tetragonal ordered Hf0.75Zr0.25O2 in P-4m2, #115 / GW (G0W0 from PBE) / calculated Eg (direct): 6.098 eV
BaAgAs in P63/mmc / PBE+D3 (remark: doubtful: the gap is so narrow that the bands may be crossed or inverted) / calculated Eg (direct): 0.034 eV
magnesium scandium selenide spinel / HSE06 hybrid DFT / calculated Eg (direct): 2.029 eV [expt.: band gap 2.3 eV (powder, optical absorption)]
rhombohedral germanium selenide / DFT (PBE) / calculated Eg (direct): 0.289 eV [expt.: GeSe (Pnma): smallest direct gap 1.15 eV (single crystal, room-temperature absorption)]
hexagonal yttrium oxide in P-3m1, #164, +2% (10-10) biaxial strain / DFT-LDA / calculated Eg (direct): 4.567 eV [expt.: unstrained Y2O3 (bixbyite, Ia-3): band gap 5.5 eV]
rhombohedral AgCu7O4 in R-3m, #166 / WC / calculated Eg (direct): 0.409 eV
monoclinic ordered Hf0.25Ti0.75O2 in Cm, #8, pressure: 10 GPa / GFN1-xTB (tight binding) (remark: doubtful) / calculated Eg (direct): 1.935 eV
trigonal Ba2CaTi3O9 in P-3m1, #164, lattice parameters set to Ba2SrTi3O9 values / HSE06 hybrid DFT / calculated Eg (direct): 3.428 eV
trigonal CdZnSSe in P3m1, #156 / HSE06@PBE / calculated Eg (direct): 1.427 eV [expt.: Cd0.5Zn0.5S0.5Se0.5 (wurtzite, P63mc): band gap 2.45 eV (film, 300 K, optical transmission)]
ZrPtSe2Te2, sheet / SCAN / calculated Eg (direct): 0.781 eV
monoclinic ordered CdSe0.5Te0.5 in Cm, #8, +2% (001) biaxial strain / DFT (PBEsol) / calculated Eg (direct): 0.336 eV
Mo2Se3Te in P3m1, at 4 GPa / DFT-LDA / calculated Eg (direct): 1.166 eV [expt.: Mo2Se3Te (alloy, P63/mmc): optical gap 1.42 eV (1 layer, photoluminescence peak)]
cubic Pb2ZrHfO6 in Fm-3m, #225 / r2SCAN meta-GGA / calculated Eg (direct): 2.897 eV
GeSSe, sheet, +3% biaxial strain in its plane / revPBE / calculated Eg (direct): 0.780 eV
Pb2ZrTiO6 in P4mm / DFT (PBEsol) / calculated Eg (direct): 2.796 eV
monoclinic ZnCd2WN4 in Pc, #7, -1.5% (001) biaxial strain / DFT (PBEsol) / calculated Eg (direct): 1.743 eV
monoclinic LuTaS2Se2 in Pm, #6 / r2SCAN+D3(BJ) (remark: doubtful: the gap is so narrow that the bands may be crossed or inverted) / calculated Eg (direct): 0.158 eV
2H-gallium phosphide / GW (G0W0 from PBE) / calculated Eg (direct): 2.161 eV [expt.: GaP (P63mc): band gap 2.19 eV (nanostructure, film, 10 K, photoluminescence excitation)]
monoclinic In8TeSeS6 in Cm, #8, -1% (010) biaxial strain / DFT (PBE) / calculated Eg (direct): 1.397 eV
wurtzite magnesium telluride / r2SCAN meta-GGA / calculated Eg (direct): 3.225 eV [expt.: band gap 3.49 eV (β, wurtzite, direct)]
orthorhombic ordered Zr0.75Hf0.25O2 in Pmmm, #47 / DFT (PBEsol) / calculated Eg (direct): 3.356 eV
TiPtSi in Pnma, +1.6% biaxial strain in the (001) plane / HSE06 hybrid DFT / calculated Eg (direct): 0.322 eV
orthorhombic bismuth antimonate in Cmmm, #65, +1.6% (001) biaxial strain, out-of-plane dimension fixed / DFT (PBEsol) / calculated Eg (direct): 1.775 eV
Sn2S3O12 in R-3, -3% biaxial strain in the (0001) plane / HSE06@PBE / calculated Eg (direct): 4.424 eV
Tl2LaLuS4 in C2/m, on the lattice of Cs2LaLuS4 / HSE06@PBE / calculated Eg (direct): 2.698 eV
hexagonal RbSr2AsBr2 in P-6m2, #187 / DFT (PBEsol) / calculated Eg (direct): 0.515 eV
cubic lead zirconate in Pm-3m, #221 / HSEsol / calculated Eg (direct): 3.375 eV
tetragonal silver tetraiodomercurate in I-4, #82, +2.4% (001) biaxial strain, out-of-plane dimension fixed / DFT (PBEsol) / calculated Eg (direct): 1.116 eV [expt.: Ag2HgI4 (I-4): band gap 2.45 eV (nanostructure, diffuse reflectance)]
monoclinic ordered Sn0.5Si0.5O2 in C2, #5, uniaxially strained by +1.6% along [010] / DFT (PBEsol) / calculated Eg (direct): 2.975 eV
cubic Ba2TiSnO6 in Fm-3m, #225 / HSE06 hybrid DFT / calculated Eg (direct): 4.646 eV
1T-HfS2 in P-3m1, +1% uniaxial strain along [11-20] / GW (G0W0 from PBE) / calculated Eg (direct): 2.844 eV
trigonal In3GaSe3S in P3m1, #156, -0.5% (0001) biaxial strain / HSE06 hybrid DFT / calculated Eg (direct): 1.338 eV